Simulation summary

InB$_{7}$N$_{8}$ in Amm2, no. 38 / LDA / calculated direct gap E$_{g}$,dir: 0.915 eV
Mg2CdSnO4 in Pm, at 4 GPa / r2SCAN (remark: doubtful: the cells may differ in a second way, such as a distortion that only some of them made, so their differences needn't come from the stated change) / calculated direct gap E$_{g}$,dir: 1.509 eV
2H-GaSb / LDA (remark: doubtful: the gap is so narrow that the bands may be crossed or inverted) / calculated direct gap E$_{g}$,dir: 0.072 eV [measured: GaSb (P63mc): band gap 0.84 eV (nanostructure, monochromated valence EELS onset)]
MoWS$_{2}$Se$_{2}$ in P3m1, no. 156 / GFN1-xTB (tight binding) / calculated direct gap E$_{g}$,dir: 0.924 eV [measured: MoWS2Se2 (alloy, P63/mmc): optical gap 1.74 eV (nanostructure, UV-Vis absorbance)]
CuAuLi$_{4}$Sb$_{2}$ in R3m, no. 160, ε$_{biax}$ = +1% in the (0001) plane / PBE0 / calculated direct gap E$_{g}$,dir: 1.133 eV
MoWTeSe$_{3}$ in P1, no. 1, [001] axis strained by +2%, remaining dimensions unchanged / GLLB-SC / calculated direct gap E$_{g}$,dir: 1.371 eV
ZnBe$_{2}$F$_{6}$ in C222, no. 21 / HSE06@PBE / calculated direct gap E$_{g}$,dir: 8.437 eV
CuBaTeF in P4/nmm, no. 129 / HSE06 / calculated direct gap E$_{g}$,dir: 1.893 eV [measured: band gap 2.3 eV (P4/nmm, 298 K, bulk)]
ScN in P6$_{3}$/mmc, no. 194, ε$_{biax}$ = -1.5% in the (0001) plane / PBE0 / calculated direct gap E$_{g}$,dir: 2.904 eV [measured: unstrained ScN (rock-salt, Fm-3m): smallest direct gap 2.1 eV]
BiSb$_{7}$Te$_{12}$ in R3m, no. 160 / r²SCAN+rVV10 (remark: doubtful: the gap is so narrow that the bands may be crossed or inverted) / calculated direct gap E$_{g}$,dir: 0.041 eV
InBAlN$_{3}$ in P2$_{1}$, no. 4, [010] axis strained by -3.6%, remaining dimensions unchanged / revTPSS / calculated direct gap E$_{g}$,dir: 2.588 eV
Bi2In2As3Br3, sheet / rVV10 / calculated direct gap E$_{g}$,dir: 0.611 eV